Simulation summary

We ran PBE on Ca₂Co₆As₅ in I4/mmm and found that its volume is 15.6 Å³ per atom.

When Y₃MoO₆ in R3̄ (+2% isotropic strain within the (101̄0) plane) is calculated with PBEsol (remark: doubtful: a missing or small moment may come from starting with too little spin, or none), the volume is 13.2 Å³ per atom.

We ran PBEsol on Y₂Ni₄InSi₃ in P4̄m2 and found that its volume is 15.5 Å³ per atom.

We ran SevenNet-0 (machine-learned potential) on Pd₂Cu₇Sn₃ in P3m1 and found that its volume is 15.0 Å³ per atom.

We ran HSE06 on SnSc₂Se₂Te₂ in C2 (Imm2 configuration) and found that its volume is 28.2 Å³ per atom.

When TaO₂ in I4₁/amd is calculated with r2SCAN, the volume is 11.7 Å³ per atom. When TaO2 (I41/a) is measured, the volume is 11.31 Å³/atom (diffraction).

When ThSi2-type YSi2 in I41/amd is calculated with PBEsol, the volume is 18.7 Å³ per atom. In experiments on YSi2 (P6/mmm), the volume is 17.53 Å³/atom (diffraction).

When TiSTe in P3m1 is calculated with rev-vdW-DF2, the volume is 23.3 Å³ per atom.

When rock-salt SrS in Fm-3m is calculated with PBEsol, the volume is 26.7 Å³ per atom. When it is measured, the volume is 27.27 Å³/atom (diffraction).

We ran HSE06 on Ge2Te5 in C2/m and found that its volume is 33.0 Å³ per atom.

We ran HSE06 on LiBSe2 in I-42d and found that its volume is 17.6 Å³ per atom.

When Pt7Ni5 in Pmm2 (-1% biaxial strain in the (010) plane) is calculated with MEAM (force field), the volume is 13.3 Å³ per atom.

We ran MACE-MPA-0 (machine-learned potential) on Cu₃AsS₃Se in Cm and found that its volume is 19.4 Å³ per atom.

We ran HSE06 on Cu₄AgAl in C2/m and found that its volume is 13.4 Å³ per atom.

When Ca₃Ga₂O₆ in I4/mmm (-2% [100] uniaxial strain) is calculated with r2SCAN, the volume is 12.3 Å³ per atom.

We ran r²SCAN+D3(BJ) on TaS₂ in R3̄m (+1% [0001] uniaxial strain) and found that its volume is 19.7 Å³ per atom. Experimentally, unstrained TaS2 (Fmm2) has a volume of 35.06 Å³/atom (diffraction).